Calculated properties

- monoclinic CoFeNi (P2/m, No. 10), uniaxially strained by -1.6% along [001]: MACE-MPA-0 (machine-learned potential) volume 11 Å³ per atom
- 1T-hafnium(IV) sulfide: PBE+D3(BJ) elastic constant C33 44.51 GPa, elastic constant C44 12.55 GPa
- PtSSe, sheet, -3% biaxial strain in its plane: PBEsol electron affinity 4.4 eV
- AsPSi2, two-dimensional crystal, biaxial strain ε_∥ = +2%: revTPSS (remark: doubtful) electron affinity 4.1 eV
- Sn2Ge2SeSTe2 (Pm): HSEsol calculated band gap 0.7 eV
- cubic cerium hexaboride (Pm-3m, No. 221): revPBE+U (remark: doubtful) density of states within about 0.2 eV of the Fermi level 0.779 states/eV per atom, spin polarisation near the Fermi level 70.05 %
- SSeZr, two-dimensional crystal, biaxial strain ε_∥ = +3%: GLLB-SC calculated smallest direct gap 2.590 eV
- Cd3Zn3S5Se (P3m1): Stillinger-Weber (force field) volume 23 Å³ per atom
- orthorhombic Al6NbTa (Cmmm, No. 65), (010)-plane biaxial strain: -2.25%, cell clamped out of plane: PBEsol lowest optical phonon at the zone centre (negative if imaginary) 152.2 cm⁻¹
- tetragonal Ba2O6SnTi (P4/mmm, No. 123): LDA (VWN) calculated smallest direct gap 2.012 eV
- rhombohedral Al3InO6 (R-3, No. 148): LDA electron effective mass 0.39 electron masses
- CuGaO2 (P3m1), +1% biaxial strain in the (0001) plane, other dimensions held: LDA magnetic moment 0.0 μB per atom
- rhombohedral metallic silver (R-3m, No. 166), uniaxially strained by -3% along [1-100]: SCC-DFTB (tight binding) density of states within about 0.2 eV of the Fermi level 0.344 states/eV per atom, mean Fermi velocity 11.22 10⁵ m/s, energy relative to the unstrained cell 2.236 meV/atom, uniaxial stress, positive in tension -0.911 GPa
- tetragonal Cu8Mg3Pd (P-4m2, No. 115), [100]–[001] shear strain: +4.5%: PBEsol (remark: doubtful) energy relative to the unstrained cell 5.064 meV/atom
- Pb2ZrTiO6 (P4/mmm), at 9 GPa: r2SCAN (remark: doubtful) electron effective mass 0.78 electron masses
- cubic CrLiRu2 (Fm-3m, No. 225): r2SCAN density of states within about 0.2 eV of the Fermi level 0.771 states/eV per atom, mean Fermi velocity 3.706 10⁵ m/s
- tetragonal SeTeZn2 (P-4m2, No. 115): PBEsol volume 25 Å³ per atom
- Al3InAs4 (P-43m), +1% uniaxial strain along [110]: MACE-MPA-0+D3(BJ) (machine-learned potential) energy relative to the unstrained cell 0.617 meV/atom, uniaxial stress, positive in tension 0.826 GPa
- rhombohedral sodium indate (R-3m, No. 166), biaxial ε_∥ = +0.8%, (0001) plane: HSE06@PBE calculated smallest direct gap 3.284 eV; vs measured: unstrained NaInO2 (R-3m): band gap 3.85 eV (powder, diffuse reflectance)
- rhombohedral HgSe3Te2Zn4 (R3m, No. 160): PBEsol formation energy -0.5 eV per atom
- LaNi2SnSi (I4mm): PET-OMat-S (machine-learned potential) lowest optical phonon at the zone centre (negative if imaginary) 26.92 cm⁻¹
- ScLuO3 (P3m1), -3% uniaxial strain along [1-100]: PBEsol energy relative to the unstrained cell 1.416 meV/atom, uniaxial stress, positive in tension -1.863 GPa
- orthorhombic InZn (Pmma, No. 51): vdW-DF-cx calculated band gap 0.0 eV
- trigonal Hg3SeTe2 (P3m1, No. 156): PBE volume 35 Å³ per atom